| Compound | Symmetry | System | Method | Remark | Result | lab value |
|---|---|---|---|---|---|---|
| Ca2Au5Al2 | P4/mmm | - | HSE06 hybrid DFT | - | theoretical band gap 0.00 eV | - |
| FeCo15Ni4 | P4/mmm | at 7.5 GPa | r2SCAN meta-GGA | - | change in volume -3.563 % | - |
| mercury sulfide | R3m | - | r2SCAN meta-GGA | - | bulk modulus 58 GPa | HgS (α (cinnabar), P3121): bulk modulus = 19.4 GPa (298 K) |
| C11H12FIN4O3 | P1 | - | HSE06+D3(BJ) | - | theoretical smallest direct gap 4.059 eV; hole mass (harmonic mean over directions) 2.435 m_e | - |
| Nb2CoAl4 | Cm | - | DFT (PBEsol) | - | formation energy -0.24 eV/atom | - |
| NiMoF6 | R-3 | - | DFT (PBEsol) | - | formation energy -2.13 eV/atom | - |
| MgCu2O3 | Pmmn | - | r2SCAN meta-GGA | - | volume 9.9 Å³/atom | volume = 9.94 Å³/atom (diffraction) |
| strontium aluminum tantalate | P4/mmm | initial space group P4/mmm, form 2 | DFT-LDA | - | theoretical band gap 1.13 eV | - |
| ε-dititanium nitride | - | - | r2SCAN meta-GGA | - | formation energy -1.47 eV/atom | formation enthalpy = -397.4 kJ/mol, or -1.373 eV/atom (handbook value quoted as experimental) |
| Sc2Si3 | Immm | - | r2SCAN meta-GGA | - | formation energy -0.67 eV/atom | - |
| Nb4Mo3Ru | Pmmm | under biaxial strain of +2% in the (001) plane | PET-OMat-S (machine-learned potential) | - | volume 17.0 Å³/atom | - |
| Lu2Co3NiSi4 | Ibam | ordered Ibam structure with 25% unlike-atom pairs | PET-OMat-S (machine-learned potential) | - | formation energy -0.82 eV/atom | - |
| Au2TeBr6 | R-3 | - | MACE-MPA-0+D3(BJ) (machine-learned potential) | without LO-TO splitting | highest zone-center phonon 166 cm-1 | - |
| FeCuBi2O6 | R3 | - | HSE06 hybrid DFT | not the ground state; doubtful | largest spin moment on one atom 3.848 μB | - |
| zirconium disilicide | P6222 | - | r²SCAN-L | - | density of states within about 0.2 eV of the Fermi level 0.425 states/eV per atom | - |
| Ag3CuF8 | R-3m | - | PET-MAD-S 1.6 (machine-learned potential) | - | lowest optical phonon at the zone centre (negative if imaginary) 61.92 cm⁻¹ | - |
| Sc2Ni4AlSi3 | P-4m2 | +2.25% [110]/[001] shear strain | MS-PBEl | - | density of states within about 0.2 eV of the Fermi level 0.555 states/eV per atom | - |
| Mg2GeO4 | I-42d | - | SCAN | - | theoretical smallest direct gap 3.947 eV | Mg2GeO4 (spinel, Fd-3m): optical gap = 5.1 eV (film, spectroscopic ellipsometry) |
| RhNi3Cu4 | I4/mmm | - | MACE-MPA-0 (machine-learned potential) | without LO-TO splitting | highest zone-center phonon 244 cm-1 | - |
| AuAsS | Pca21 | biaxially strained by +3% in the (001) plane, cell otherwise fixed | r²SCAN+D3(BJ) | doubtful: two programs disagree under rev-vdW-DF2 | energy relative to the unstrained cell 14.04 meV/atom | - |
| AgSnSb | P3m1 | under biaxial strain of +0.5% in the (0001) plane | HSE12s | - | density of states within about 0.2 eV of the Fermi level 0.365 states/eV per atom; mean Fermi velocity 8.944 10⁵ m/s | - |
| chlorine | Cmce | at 3 GPa | TASK | doubtful | electron effective mass 5.84 m_e | - |
| GeSe3 | P21/m | under biaxial strain of +1.6% in the (001) plane | rev-vdW-DF2 | - | density of states within about 0.2 eV of the Fermi level 0.071 states/eV per atom; energy relative to the unstrained cell 1.918 meV/atom; mean in-plane stress, positive in tension 0.762 GPa | - |
| CaPdSnGe | R3m | - | AM05 | - | density of states within about 0.2 eV of the Fermi level 0.422 states/eV per atom; mean Fermi velocity 5.468 10⁵ m/s | - |